[r2SCAN] ordered Sn₀.₁₂₅Si₀.₈₇₅C (C2, #5), B atom occupying a C lattice site (B_C) (site 1 of 4), site fraction 1/24: a = 9.966 Å, unit cell dimension b = 4.448 Å, unit-cell parameter c = 8.905 Å, average distance from the dopant site to its 4 nearest neighbors = 1.970 Å, volumetric strain based on volume per atom = 1.030 %
[r2SCAN] Sn6Ge3Si5 (Cm), Al substituting for Sn (site 3 of 6), 1 in 18: a = 7.272 Å, unit cell dimension b = 4.198 Å, unit-cell parameter c = 24.42 Å, average distance from the dopant site to its 4 nearest neighbors = 2.621 Å, volumetric strain based on volume per atom = -1.102 %
[PBEsol] CeIrIn5 (P4/mmm): a = 4.650 Å, unit-cell parameter c = 7.401 Å; vs experimental value: a = 4.674, c = 7.501 Å (single crystal, single-crystal diffraction)
[r2SCAN] LaSe2 (P21/c), Bi substituting for Se (next to 1 Se), 1 in 16: a = 8.751 Å, unit cell dimension b = 4.274 Å, unit-cell parameter c = 8.555 Å, mean dopant–nearest-neighbour distance = 2.743 Å, volumetric strain based on volume per atom = 1.041 %
[r2SCAN] La6Rh2CoPt (R3), Pd substituting for Rh (next to 1 Co and 6 La), 1 in 8: a = 7.167 Å, unit-cell parameter c = 19.81 Å, average distance from the dopant site to its 7 nearest neighbors = 3.012 Å, volumetric strain based on volume per atom = 0.370 %
[r2SCAN+D3(BJ)] Sb2Se2Te (R3m), S substituting for Te, 1 in 7: a = 4.092 Å, unit-cell parameter c = 29.59 Å, average distance from the dopant site to its 3 nearest neighbors = 2.657 Å, volumetric strain based on volume per atom = -0.874 %
[r2SCAN] Hg₂CdTe₃ (Cc, #9), Zn atom occupying a Cd lattice site (Zn_Cd), site fraction 1/6: a = 8.011 Å, unit cell dimension b = 13.89 Å, unit-cell parameter c = 8.005 Å, average distance from the dopant site to its 4 nearest neighbors = 2.675 Å, volumetric strain based on volume per atom = -1.218 %
[r2SCAN] Ti5Si3 (P63/mcm), Ni substituting for Ti (15-fold site), 1 in 20: a = 7.425 Å, unit-cell parameter c = 5.113 Å, average distance from the dopant site to its 15 nearest neighbors = 2.964 Å, volumetric strain based on volume per atom = -0.995 %
[r2SCAN] SnScMg₂ (P4/mmm, #123): a = 4.356 Å, unit-cell parameter c = 4.563 Å
[r2SCAN] ScYLi₂Se₄ (P2/m, #10): a = 6.839 Å, unit cell dimension b = 3.964 Å, unit-cell parameter c = 6.865 Å
[r2SCAN] Pt₂B (Pnnm, #58): a = 4.257 Å, unit cell dimension b = 5.628 Å, unit-cell parameter c = 3.277 Å, crystal density = 16.96 g/cm3, mean NN distance = 2.155 Å, separation of the closest pair of atoms = 2.155 Å
[HSE06] CaWO4 (I41/a), Fe substituting for W, 12.5% Fe: a = 5.240 Å, unit-cell parameter c = 11.45 Å, average distance from the dopant site to its 4 nearest neighbors = 1.634 Å, volumetric strain based on volume per atom = -0.447 %
[r2SCAN] Zr2PtNi3Si4 (P-4m2): a = 3.888 Å, unit-cell parameter c = 9.336 Å
[PBEsol] AgSr₄ (R-3m, #166), Au atom occupying an Ag lattice site (Au_Ag), site fraction 1/7: a = 8.710 Å, unit-cell parameter c = 10.65 Å, average distance from the dopant site to its 6 nearest neighbors = 3.040 Å, volumetric strain based on volume per atom = -0.439 %
[r2SCAN] AlB2-type yttrium diboride, Ti atom occupying an Y lattice site (Ti_Y), site fraction 1/8: a = 3.268 Å, unit-cell parameter c = 3.794 Å, average distance from the dopant site to its 12 nearest neighbors = 2.602 Å, volumetric strain based on volume per atom = -3.731 %
[r2SCAN] BiSc₂S (C2/m, #12): a = 6.765 Å, unit cell dimension b = 3.905 Å, unit-cell parameter c = 7.018 Å, crystal density = 6.260 g/cm3, mean NN distance = 2.732 Å, average distance between S and its 6 nearest neighbours = 2.655 Å
[r2SCAN] BiBaLi (P4/nmm, #129): a = 5.049 Å, unit-cell parameter c = 7.730 Å
[PBEsol] Fe3Co3Pt2Ni2 (P4mm): a = 2.777 Å, unit-cell parameter c = 15.22 Å, crystal density = 12.05 g/cm3, mean NN distance = 2.453 Å, separation of the closest pair of atoms = 2.375 Å
[r2SCAN] trirutile Bi₂MgO₆, Co atom occupying a Bi lattice site (Co_Bi), site fraction 1/8: a = 4.801 Å, unit-cell parameter c = 9.617 Å, average distance from the dopant site to its 6 nearest neighbors = 1.886 Å, volumetric strain based on volume per atom = -3.158 %
[r2SCAN] D88 Zr₅Si₃, Pd atom occupying a Zr lattice site (Pd_Zr) (8-fold site), site fraction 1/20: a = 7.966 Å, unit-cell parameter c = 5.550 Å, average distance from the dopant site to its 8 nearest neighbors = 2.799 Å, volumetric strain based on volume per atom = -1.145 %
[r2SCAN] Ni₃Hf₄P₈ (P-4m2, #115), Te atom occupying a P lattice site (Te_P) (site 3 of 4), x_Te = 12.5%: a = 3.607 Å, unit-cell parameter c = 18.12 Å, average distance from the dopant site to its 2 nearest neighbors = 2.516 Å, volumetric strain based on volume per atom = 6.381 %
[r2SCAN] ordered Hf₀.₂Ti₀.₈C (R-3m, #166): a = 3.112 Å, unit-cell parameter c = 37.99 Å
[r2SCAN] WGe2 (I4/mmm), Mg substituting for Ge, 1 in 18: a = 3.320 Å, unit-cell parameter c = 8.246 Å, average distance from the dopant site to its 10 nearest neighbors = 2.757 Å, volumetric strain based on volume per atom = 0.575 %
[r2SCAN] hexagonal chromium disilicide, Au atom occupying a Cr lattice site (Au_Cr), site fraction 1/9: a = 4.411 Å, unit-cell parameter c = 6.432 Å, average distance from the dopant site to its 10 nearest neighbors = 2.624 Å, volumetric strain based on volume per atom = 4.453 %
[r2SCAN] InLa₂MgN (P4/mmm, #123): a = 5.158 Å, unit-cell parameter c = 4.514 Å
[r2SCAN] ordered Cs2.5K0.5Bi (P-6m2), substitutional rubidium impurity at the potassium site, sublattice concentration 1/4: a = 6.595 Å, unit-cell parameter c = 12.04 Å, average distance from the dopant site to its 3 nearest neighbors = 3.859 Å, volumetric strain based on volume per atom = 0.546 %
[HSE06] SnCs₂Sb₂ (C2/c, #15): a = 11.11 Å, unit cell dimension b = 15.64 Å, unit-cell parameter c = 7.534 Å
[r2SCAN] zinc telluride (P6₃mc, #186): a = 4.315 Å, unit-cell parameter c = 14.16 Å, crystal density = 5.612 g/cm3, mean NN distance = 2.644 Å, separation of the closest pair of atoms = 2.642 Å; vs experimental value: ZnTe (zincblende, F-43m): density = 5.636 g/cm³
[r2SCAN] Sn₂Co₃Ti₂ (R3m, #160), Al atom occupying a Co lattice site (Al_Co) (site 2 of 3), site fraction 1/12: a = 4.265 Å, unit-cell parameter c = 20.71 Å, average distance from the dopant site to its 11 nearest neighbors = 2.769 Å, volumetric strain based on volume per atom = 2.564 %
[r2SCAN] Ti₃NSe (Cmcm, #63), Te atom occupying a Se lattice site (Te_Se), site fraction 1/6: a = 3.266 Å, unit cell dimension b = 10.66 Å, unit-cell parameter c = 7.855 Å, average distance from the dopant site to its 8 nearest neighbors = 2.724 Å, volumetric strain based on volume per atom = 2.045 %
[r2SCAN] HgRbCsTe (F-43m, #216), As atom occupying a Te lattice site (As_Te), site fraction 1/8: a = 8.798 Å, average distance from the dopant site to its 8 nearest neighbors = 3.776 Å, volumetric strain based on volume per atom = -0.870 %
[r2SCAN] HgSn₂PbSe₄ (P2/m, #10): a = 7.343 Å, unit cell dimension b = 4.239 Å, unit-cell parameter c = 7.356 Å, crystal density = 7.424 g/cm3, mean NN distance = 2.975 Å, average distance between Hg and its 6 nearest neighbours = 3.000 Å